Calculated properties

We ran r²SCAN+D3(BJ) on MgAu2GeS2Se2 [C2] (remark: doubtful) and found that its m_e* is 0.35 m_e.
We ran r²SCAN+D4+SOC on Al₃InP₂Sb₂ [R3m, #160] and found that its m_e* is 0.15 m_e.
We ran HISS+SOC on AtH₂Na₃ [I4/mmm, #139] (under biaxial strain of +2% in the (001) plane) and found that its theoretical VBM–CBM gap is 3.95 eV.
We ran PET-MAD-S 1.6 (machine-learned potential) on the zinc molybdenum nitride ZnMoN₂ [P6₃mc, #186] (under biaxial strain of +2% in the (101̄0) plane) (remark: without LO-TO splitting) and found that its highest optical phonon frequency at Γ is 796 cm-1.
We ran PBEsol on the Pd-Au-Sn compound Pd₄AuSn [C2/m, #12] ([001] axis strained uniaxially by +1.5%) and found that its electronic DOS in a window of about ±0.2 eV centered on the Fermi energy is 0.418 states/eV per atom, its strain-induced change in total energy is 1.236 meV per atom and its uniaxial tensile stress (negative in compression) is 1.537 GPa.
We ran PET-OMAD-S (machine-learned potential) on AlIn₃P₃Sb [Pmm2, #25] and found that its formation enthalpy is -0.20 eV per atom.
When gallium phosphate (GaPO₄) [Cmcm, #63] (at the lattice parameters of GaVO₄) is calculated with r²SCAN+D3(BJ), the lowest Γ-point phonon frequency excluding acoustic modes (imaginary reported as negative) is -84.12 cm-1, the mean high-frequency relative permittivity is 3.188 and the long-wavelength refractive index n_∞ averaged over polarisation directions is 1.786. Experiment gives unstrained GaPO4 (P3121) an electronic permittivity of 2.57 (optical). Experiment gives unstrained GaPO4 (quartz type, P3121) a refractive index of 1.603 (at 589 nm).
When Cu₂S₂SnTe₂Zn [Fmm2, #42] (under 4 GPa pressure) is calculated with PET-OMat-S (machine-learned potential), the V/N is 23.1 Å³ per atom.
We ran r2SCAN on the Sr-Pd-Cu compound Sr₂PdCu [R3m, #160] and found that its lowest Γ-point phonon frequency excluding acoustic modes (imaginary reported as negative) is 72.82 cm-1.
When Ag₂Br₂Cl₂Hg [C2, #5] is calculated with HSE06, the lowest Γ-point phonon frequency excluding acoustic modes (imaginary reported as negative) is 25.41 cm-1.
When Ba2ZrS2Te2 [I4/mmm] is calculated with SevenNet-l3i5 (machine-learned potential), the formation enthalpy is -1.76 eV per atom.
We ran PBEsol on Sc4Au3 [R-3m] and found that its ρ(300 K) is 127.8 uOhm cm.
When the titanium gallium nitride Ti₂GaN [R3̄m, #166] (sheared by +1.5% between the [11̄00] and [0001] axes) is calculated with PET-OMat-S (machine-learned potential), the lowest Γ-point phonon frequency excluding acoustic modes (imaginary reported as negative) is 126.0 cm-1.
We ran DD-r²SCANH on O₈Pb₆Si [F4̄3m, #216] and found that its strong optical absorption onset E_onset at 10 μm⁻¹ is 4.606 eV, its 589 nm reflectivity is 13.04 %, its optical constant n at 589 nm is 2.130, its imaginary part of the refractive index at 589 nm is 0.000, its optical constant n at 193 nm is 2.434 and its imaginary part of the refractive index at 193 nm is 1.817.
We ran HSE06 on the Cu-Pd compound CuPd₃ [I4/mmm, #139] and found that its lowest Γ-point phonon frequency excluding acoustic modes (imaginary reported as negative) is 131.8 cm-1.
We ran PBEsol on Ti3Ag [P63/mmc] and found that its theoretical VBM–CBM gap is 0.00 eV.
When the zirconium iron nickel silicide ZrFeNiSi₂ [I4̄m2, #119] is calculated with r²SCAN+rVV10, the electronic DOS in a window of about ±0.2 eV centered on the Fermi energy is 0.491 states/eV per atom.
When ordered Rb₀.₇₅K₀.₂₅H [Pm3̄m, #221] is calculated with PET-OMAD-S (machine-learned potential), the bulk modulus B_0 is 10 GPa.
We ran HSE06 on Cu₂SSe₃SiZn [Cm, #8] (under biaxial strain of +0.8% in the (001) plane) and found that its V/N is 20.8 Å³ per atom.
When the scandium indium tungsten oxide ScInW₂O₈ [P3̄m1, #164] (under 4 GPa pressure) is calculated with LDA, the theoretical direct gap E_g,dir is 2.679 eV.
We ran r2SCAN on AlB₂GaInN₅ [Cm, #8] (under biaxial strain of -1.6% in the (001) plane) and found that its strain-induced change in total energy is 6.611 meV per atom and its mean biaxial stress (tension positive) is -7.181 GPa.
We ran r²SCAN+rVV10 on I₂MoO₂ [C2/c, #15] and found that its d_max from O to its first coordination shell is 1.882 angstrom.
We ran HSE06 on the hafnium ruthenium vanadium silicide HfRuVSi₂ [I4̄m2, #119] and found that its electronic DOS in a window of about ±0.2 eV centered on the Fermi energy is 0.246 states/eV per atom, its electron spin polarization in an energy window around E_F is 42.05 % and its maximum site-projected spin moment is 1.503 μ_B.
We ran PBEsol on the barium strontium magnesium phosphide BaSr₃Mg₂P₄ [Cm, #8] and found that its low-frequency dielectric constant is 15.7.